Computed values

| crystal | symmetry | expt. | method | remark | result |
|---|---|---|---|---|---|
| monoclinic In₂K₂Sb₃ | P2₁/c | - | HSE06 | - | theoretical least direct gap 1.50 eV |
| Cu2BeSnS4 | I-42m | - | HSE06 | - | theoretical least direct gap 1.17 eV; theoretical band gap with spin-orbit coupling 1.17 eV |
| tetragonal GaBe₂CuTe₄ | I4̄2m | - | HSE06 | - | theoretical least direct gap 2.33 eV; theoretical band gap with spin-orbit coupling 1.36 eV |
| trigonal Ca₂K₂Si₂O₇ | P3̄1m | - | HSE06 | - | theoretical least direct gap 6.89 eV |
| hexagonal Sr₃CoC₃N₃ | P6₃/m | - | HSE06 | - | theoretical least direct gap 2.06 eV |
| AgAlO2 | Pna21 | band gap 2.83 eV | HSE06 | - | theoretical least direct gap 2.60 eV; theoretical band gap with spin-orbit coupling 2.34 eV; density 5.39 g/cm³; energy above competing phases 43 meV/atom |
| triclinic WSn₃Zn₄P₁₆O₄₈ | P1 | - | HSE06 | - | theoretical least direct gap 3.24 eV |
| tetragonal Ga₂GeS | I4̄2d | - | HSE06 | - | theoretical least direct gap 1.64 eV; theoretical band gap with spin-orbit coupling 1.62 eV |
| monoclinic GdK₃I₆ | C2 | - | HSE06 | - | theoretical least direct gap 4.36 eV; theoretical band gap with spin-orbit coupling 3.81 eV |
| AgTiF6 | P-1 | - | HSE06 | - | theoretical least direct gap 2.98 eV |
| hexagonal CdS | P6₃mc | CdS (sphalerite, F-43m): band gap 2.4 eV | HSE06 | - | theoretical least direct gap 2.15 eV |
| monoclinic NbMg₂N₃ | C2/c | - | HSE06 | - | theoretical least direct gap 1.77 eV; theoretical band gap with spin-orbit coupling 1.28 eV; density 4.96 g/cm³; energy above competing phases 35 meV/atom |
| orthorhombic AlY₃O₆ | Cmc2₁ | - | HSE06 | - | theoretical least direct gap 6.22 eV |
| monoclinic Ba(ClO₃)₂·H₂O | C2/c | - | HSE06 | - | theoretical least direct gap 7.09 eV |
| monoclinic Mo₂InAgO₈ | P2/c | Mo2InAgO8 (phase not stated): optical gap 2.25 eV (powder, nanostructure, hydrothermal nanosheets, from absorption edge, UV-vis diffuse reflectance) | HSE06 | - | theoretical least direct gap 3.43 eV; theoretical band gap with spin-orbit coupling 3.29 eV; density 5.94 g/cm³; energy above competing phases 39 meV/atom |
| monoclinic Ta₂MnZn₂O₈ | C2/c | - | HSE06 | - | theoretical least direct gap 4.09 eV |
| tetragonal Al₃AgAs₂Se₂ | P4̄m2 | - | HSE06 | - | theoretical least direct gap 2.08 eV; theoretical band gap with spin-orbit coupling 2.01 eV |
| Y2BeO4 | Pnma | - | HSE06 | - | theoretical least direct gap 5.80 eV; theoretical band gap with spin-orbit coupling 5.80 eV; density 4.59 g/cm³; energy above competing phases 27 meV/atom |
| BaMg2Sb2 | P-3m1 | - | HSE06 | - | theoretical least direct gap 2.11 eV; theoretical band gap with spin-orbit coupling 1.14 eV |
| trigonal MoNb₂O₆ | P3̄1m | - | HSE06 | - | theoretical least direct gap 1.17 eV |
| Ag2ZnIn2S5 | Cm | - | HSE06 | - | theoretical least direct gap 1.24 eV; theoretical band gap with spin-orbit coupling 1.24 eV |
| trigonal Li₂SiF₆ | P321 | - | HSE06 | - | theoretical least direct gap 11.14 eV |
| tetragonal BeZn₃S₄ | I4̄2m | - | HSE06 | - | theoretical least direct gap 4.01 eV |
| cubic RhPS | P2₁3 | - | HSE06 | - | theoretical least direct gap 2.49 eV; theoretical band gap with spin-orbit coupling 2.23 eV |
| α-PbO2-type GeO2 | Pbcn | GeO2 (rutile, P42/mnm): band gap 4.6 eV (single crystal, spectroscopic ellipsometry) | HSE06 | - | theoretical least direct gap 3.98 eV |
| orthorhombic CdLuCsTe₃ | Cmcm | - | HSE06 | - | theoretical least direct gap 2.27 eV; theoretical band gap with spin-orbit coupling 1.91 eV |
| hexagonal Al₇C₃N₃ | P6₃mc | - | r²SCAN | - | theoretical least direct gap 1.61 eV |
| tetragonal AlLiS₂ | I4̄2d | - | HSE06 | - | theoretical least direct gap 4.60 eV; density 2.05 g/cm³; energy above competing phases -81 meV/atom |
| antiperovskite Li₃OCl | - | - | r²SCAN | - | theoretical least direct gap 5.61 eV |
| NaGeSiN3 | Cm | - | HSE06+D3 | - | theoretical least direct gap 5.05 eV; theoretical band gap with spin-orbit coupling 4.84 eV; density 4.16 g/cm³; energy above competing phases 6 meV/atom |
| orthorhombic BiDySe₃ | Pnma | - | HSE06 | 4f levels left out | theoretical least direct gap 2.02 eV |
| monoclinic CdCu₂SiSe₂S₂ | C2 | - | HSE06 | - | theoretical least direct gap 1.91 eV |